C8H7N3O3S (P-1): theory against experiment

Volume
- calculated, r²SCAN+rVV10: 9.83 Å³/atom
- lab: 11.04 Å³/atom (293 K, diffraction)
- lab: 10.71 Å³/atom (295 K, diffraction)